Computed values

| Crystal | Space group | Case | Functional | Remark | Result | expt. |
|---|---|---|---|---|---|---|
| Ni4TiSnO8 | F-43m | - | PBEsol+U | not the ground state | magnetic moment per atom 0.57 μB per atom | - |
| MnFe2 | C2/m | -2.4% biaxial strain in the (010) plane | PBEsol | - | volume 10.1 Å³ per atom | - |
| fluorite CdF2 | Fm-3m | -4.5% uniaxial strain along [110], other dimensions held | PBEsol+SOC | - | CBM effective mass 0.38 m0 | unstrained CdF2 (Fm-3m): electron mass = 0.4 m_e |
| bismuth telluride | - | freestanding sheet | PBE | - | ionization potential 5.43 eV | - |
| Sc₃InO₆ | #146 | - | PBEsol | doubtful: it includes the strain energy of another functional's geometry | formation enthalpy -3.09 eV atom⁻¹ | - |
| SnPtS₄ | #10 | - | PBE+D3(BJ) | - | volume 20.1 Å³ per atom | - |
| Pb3HfTi2O9 | Cmm2 | - | SevenNet-0 (machine-learned potential) | without LO-TO splitting | top zone-centre optical mode 729 cm-1 | - |
| NbMoSe₃S | #156 | - | r2SCAN+rVV10 | - | DOS at the Fermi level 0.464 states/eV per atom | - |
| Cs₂NiO₂ | #139 | lattice fixed to that of Rb₂NiO₂ | MACE-MPA-0 (machine-learned potential) | - | bulk modulus K 45 GPa | - |
| Mg2CeCu9 | P63/mmc | -3% biaxial strain in the (11-20) plane, other dimensions held | LDA | - | computed E_gap 0.00 eV | unstrained Mg2CeCu9 (P63/mmc): band gap = 0 eV (a metal, no gap) |
| Tl₂BrCl | #123 | - | PET-MAD-S 1.6 (machine-learned potential) | - | formation enthalpy -1.14 eV atom⁻¹ | - |
| Cd₃SnTe₄ | #139 | - | TPSS | doubtful: it includes the strain energy of another functional's geometry | configurational energy (P4/mmm ordering taken as zero) -7.228 meV per atom | - |
| TaMoN2 | P4/mmm | - | PBE | doubtful: it includes the strain energy of another functional's geometry | formation enthalpy -0.48 eV atom⁻¹ | - |
| beta-nickel monoaluminide | - | - | PBEsol | - | volume 11.7 Å³ per atom | volume = 11.96 Å³/atom (diffraction) |
| Ru₃Ir | #166 | - | PBEsol | - | volume 13.5 Å³ per atom | - |
| Rb₄Fe₃ZnF₁₂ | #166 | - | PBE+U | - | magnetic moment per atom 0.60 μB per atom | - |
| Li3PO4 | I4/mmm | - | PBE+rVV10L | - | CBM effective mass 1.06 m0 | - |
| Sn₃Si₅Ge₈ | #8 | Cm-type order, 29% pairs of dissimilar atoms | GFN1-xTB (tight binding) | - | volume 24.8 Å³ per atom | - |
| CSi2 | C2/m | - | GFN1-xTB (tight binding) | - | computed E_gap 0.00 eV | - |
| Sr3FeNb2O9 | P-3m1 | - | r²SCAN | - | largest local spin magnetic moment μ_spin 3.890 μ_B | - |
| InHF₂ | #123 | - | SevenNet-0 (machine-learned potential) | - | volume 17.5 Å³ per atom | - |
| WVSi₄ | #65 | - | PET-OMAD-S (machine-learned potential) | - | Hill shear modulus 151.9 GPa; aggregate Young's modulus Y (VRH) 362.2 GPa | - |
| CaFeAlO4 | Ccc2 | - | PBE+U | - | largest local spin magnetic moment μ_spin 4.220 μ_B | - |
| boron nitride | - | freestanding sheet, biaxial in-plane strain ε = -1% | HSE06@PBE | - | electron affinity χ 0.98 eV | - |